Computed values

We ran r2SCAN+rVV10 on CdZnSnO4 in Pmma (remark: doubtful: it includes the strain energy of another functional's geometry) and found that its formation energy per atom is -1.70 eV/atom.
We ran PBE on LaScInN3 in No. 44 and found that its formation energy per atom is -0.90 eV/atom.
We ran r2SCAN on CoNi3Si8 in No. 139 and found that its formation energy per atom is -0.41 eV/atom.
When ordered Sn0.125Si0.875 in No. 215 is calculated with PBE, the formation energy per atom is 0.08 eV/atom.
We ran PBE on Ca2PbO4 in Pbam and found that its formation energy per atom is -2.16 eV/atom.
When TaNbMn2Ru4 in R-3m is calculated with PBEsol (remark: doubtful: it includes the strain energy of another functional's geometry), the formation energy per atom is -0.16 eV/atom.
When Co2Fe in I4/mmm is calculated with r2SCAN (remark: doubtful: it includes the strain energy of another functional's geometry), the formation energy per atom is -0.02 eV/atom.
We ran LAK on Sr2N (strontium subnitride) in No. 166 and found that its formation energy per atom is -0.64 eV/atom.
When Al2Pb in Fm-3m is calculated with LDA, the formation energy per atom is 0.45 eV/atom.
When ordered Sn1.5Ge0.5C in No. 156 is calculated with PBE, the formation energy per atom is 0.74 eV/atom.
We ran MACE-MPA-0 (machine-learned potential) on C14 SrMg2 in P63/mmc and found that its formation energy per atom is -0.10 eV/atom. In experiments on it, the formation enthalpy is -21.4 kJ/mol.
When Mg3CdCo2Te6 in Pm is calculated with PBE, the formation energy per atom is -0.37 eV/atom.
When Ca2CdZnS4 in No. 123 is calculated with SevenNet-l3i5 (machine-learned potential), the formation energy per atom is -1.27 eV/atom.
When Fe4WTeO12 in No. 65 is calculated with PBEsol, the formation energy per atom is -1.44 eV/atom.
When GeMo2SnTe6 in No. 146 is calculated with PBE+D2 (remark: doubtful: it includes the strain energy of another functional's geometry), the formation energy per atom is 0.03 eV/atom.
We ran PBE+D3(BJ) on Ca2PbSnF8 in P4mm and found that its formation energy per atom is -3.02 eV/atom.
When ordered GaP0.5As0.5 in No. 216 is calculated with PBEsol, the formation energy per atom is -0.35 eV/atom.
When Mg2Sn3O5 in No. 160 is calculated with PBEsol, the formation energy per atom is -1.60 eV/atom.
We ran PW91 on HfZrN2 in P4/mmm (P4/mmm order with 22% unlike pairs) (remark: doubtful: it includes the strain energy of another functional's geometry) and found that its formation energy per atom is -2.00 eV/atom.
We ran LAK on spinel CdIn2O4 in Fd-3m (remark: doubtful: it includes the strain energy of another functional's geometry) and found that its formation energy per atom is -1.87 eV/atom.
We ran SevenNet-l3i5 (machine-learned potential) on SrCd2CO in No. 156 and found that its formation energy per atom is -0.30 eV/atom.
We ran PBE+D3(BJ) on Bi2O2ICl in No. 31 and found that its formation energy per atom is -1.17 eV/atom.
We ran PBEsol on CoRuGeSi in P4mm and found that its formation energy per atom is -0.26 eV/atom.
We ran r2SCAN on BaPbZrNbO6 in No. 47 (remark: doubtful: it includes the strain energy of another functional's geometry) and found that its formation energy per atom is -2.90 eV/atom.
We ran r2SCAN on cubic BiGaO3 and found that its formation energy per atom is -1.52 eV/atom.
When GeCO4 in P2 is calculated with PBE (remark: doubtful: it includes the strain energy of another functional's geometry), the formation energy per atom is -1.14 eV/atom.
When YMnGe in No. 62 is calculated with PBE, the formation energy per atom is -0.54 eV/atom.
We ran revPBE on CdZnGe2O6 in No. 146 and found that its formation energy per atom is -1.33 eV/atom.
We ran PBEsol on Fe2Co2Ni in No. 107 and found that its formation energy per atom is 0.07 eV/atom.
We ran PBE on CaHgAs in No. 194 and found that its formation energy per atom is -0.67 eV/atom.
We ran PBE on ZrRh3B2 in P6/mmm and found that its formation energy per atom is -0.63 eV/atom.
We ran LDA on IrCo2RuSi4 in No. 6 (remark: doubtful: it includes the strain energy of another functional's geometry) and found that its formation energy per atom is -0.66 eV/atom.